Simulation summary

Task: estimate the DFT-HSE06 result for Fe4Al3Ge (P4/mmm) (remark: doubtful: it relaxed to a cell whose proportions differ from the given one's by over 8%).
Answer: heat of formation 0.09 eV atom⁻¹

Task: estimate the r2SCAN+D3(BJ) result for WMoSSe3 (P3m1).
Answer: heat of formation -0.76 eV atom⁻¹

Task: estimate the DFT-HSE06 result for Al2GaB2P5 (Cm) (+4.5% [010] uniaxial strain).
Answer: longest Ga bond length in the first coordination shell 2.351 angstrom and average transverse strain -0.744 %

Q: What does rMS-RPBEl give for BaHfAs2O8 (P-3)?
A: The theoretical Eg is 4.32 eV.

Task: estimate the PET-MAD-S 1.6 (machine-learned potential) result for CsInF2Cl2 (P4/mmm).
Answer: C44 13.11 GPa, ν_VRH 0.304, isotropic aggregate VP 4.179 km s⁻¹, polycrystalline transverse sound velocity 2.218 km s⁻¹ and elastic-constant Debye temperature TD 251.3 K

Task: estimate the r2SCAN+D3(BJ) result for GeBiTe3 (R-3) (+3% [1-100] uniaxial strain).
Answer: lowest zone-centre optic mode frequency (negative when imaginary) 30.65 cm-1

Task: estimate the DFT-HSE06 result for Ca4Bi6O13 (Amm2).
Answer: a 7.240 angstrom, cell length b 17.54 angstrom, c 5.932 angstrom, density ρ 7.153 g/cc, average nearest-neighbor distance 2.134 angstrom and shortest O–neighbor distance in the first coordination shell 2.039 angstrom
As measured, it has a = 7.206 Å (X-ray diffraction, on the paper's own axes).

Task: estimate the DFT-HSE06 result for Ca2Au2AsP (P3m1) (+3.6% shear strain between [0001] and [11-20]) (remark: doubtful).
Answer: theoretical Eg 0.00 eV